DFT results

- ordered Ge0.5Si0.5O2 (Cmmm, orthorhombic), -1.5% uniaxial deformation along [100]: GW (G0W0@PBE) computed band gap 5.7 eV
- PbMgSe2 (P3m1): rSCAN computed band gap 1.3 eV
- ordered W0.5Mo0.5SSe (P3m1, trigonal), under an applied pressure of 1 GPa: PBE0@PBE computed band gap 1.8 eV [experiment: W0.5Mo0.5SSe (alloy, P63/mmc): optical gap 1.74 eV (nanostructure, UV-Vis absorbance)]
- SnS (Fm-3m), on the lattice of GeS: PBE computed band gap 0.0 eV [experiment: unstrained SnS (Pnma): band gap 1.08 eV (300 K, optical absorption)]
- HfSiO4 (P2): HSE06@PBE computed band gap 6.3 eV [experiment: HfSiO4 (amorphous): band gap 6.0 eV]
- SrGe2O5 (P-1, triclinic): HSE06@PBE computed band gap 4.2 eV
- rhombohedral GeTe: PBEsol computed band gap 0.4 eV [experiment: optical gap 0.8 eV (crystalline, approximate absorption edge, probably Burstein-shifted above the true gap)]
- HgSiNAs (P3m1, trigonal): LDA computed band gap 0.0 eV
- ordered BaS0.5Te0.5 (R-3m, rhombohedral): revTPSS computed band gap 1.7 eV
- tetragonal InTe, applied [100]–[001] shear of +4.5%: PBE computed band gap 0.0 eV [experiment: unstrained InTe (tetragonal TlSe-type, I4/mcm): band gap 0.4 eV (77 K, scanning tunnelling spectroscopy)]
- Ga2AlAs2Sb (Cm), +1.5% shear strain between [001] and [010]: HSE06@PBE computed band gap 0.7 eV
- zinc-blende CdS (F-43m), +2% uniaxial strain along [001], other dimensions held: HSE06@PBE computed band gap 2.0 eV [experiment: unstrained CdS (sphalerite, F-43m): band gap 2.42 eV (298 K)]